Crystal & Symmetry & Case & Theory & Remark & Result & observed \\
\hline
Ca3InNSb2 & Immm & - & DFT-LDA & - & density of states within about 0.4 eV of the Fermi level 0.189 states/eV per atom & - \\
HfPt$_3$Se$_6$Te$_2$ & P3m1 & - & rVV10 & - & density of states within about 0.4 eV of the Fermi level 0.325 states/eV per atom & - \\
AuSn$_5$P$_4$ & I4/mmm & (100) surface plane, film 3.9 angstroms in thickness & GGA-PBEsol & - & mean distance to the nearest neighbour 2.622 Å; distance between the film's outermost nuclei 2.706 Å; shortest distance between two atoms 2.570 Å & - \\
WAlO$_4$ & C2/m & Mg atom occupying a W lattice site ($\mathrm{Mg_{W}}$), doped with 25% magnesium & rev-vdW-DF2 & doubtful & net spin moment of the cell 0.443 μB; largest spin moment on one atom 0.086 μB & - \\
YScPd & Pnma & (001) surface plane, film 16.6 angstroms in thickness & WC & - & work function 2.09 eV & - \\
scheelite LaNbO$_4$ & - & As atom occupying a Nb lattice site ($\mathrm{As_{Nb}}$), 1 out of 10 & HSE & - & calculated widest gap near the Fermi level 5.902 eV; calculated gap between filled and empty levels 5.902 eV & undoped LaNbO4 (monoclinic fergusonite, C2/c): band gap = 4.35 eV (powder, UV-vis diffuse reflectance) \\
Co$_2$PtCu$_2$ & Immm & (110) surface plane, film 6.3 angstroms in thickness & optPBE-vdW & - & calculated band gap 0.00 eV & - \\
CdI$_2$ & P$\bar{3}$m1 & freestanding sheet, layer count 2 & r2SCAN+D3(BJ) & - & hole mass (harmonic mean over directions) 0.647 m_e & - \\
PdBr2 & P42/mnm & Se substituting for Br, 25% Se & PBEsol+DMFT & - & largest lasting moment of a d shell in the paramagnet 0.207 μB; largest instantaneous moment of a d shell 0.992 μB & - \\
ZrTiPd & P4/mmm & neutral Zr vacancy ($\mathrm{V_{Zr}}$), pure-element reservoirs, 54-atom supercell & HSE & doubtful: it includes the strain energy of another functional's geometry & formation energy 3.58 eV & - \\
MnFe$_4$Ni$_{15}$ & P4/mmm & Cu atom occupying a Fe lattice site ($\mathrm{Cu_{Fe}}$) (site 2 of 2), doped with 25% copper & WC & - & density of states within about 0.4 eV of the Fermi level 0.877 states/eV per atom; spin polarisation near the Fermi level -45.05 %; net spin moment of the cell 21.03 μB; largest spin moment on one atom 3.201 μB & - \\
Zr6Al2P & P-62m & neutral Zr interstitial, 27-atom cell & r²SCAN & - & density of states within about 0.4 eV of the Fermi level 0.775 states/eV per atom & - \\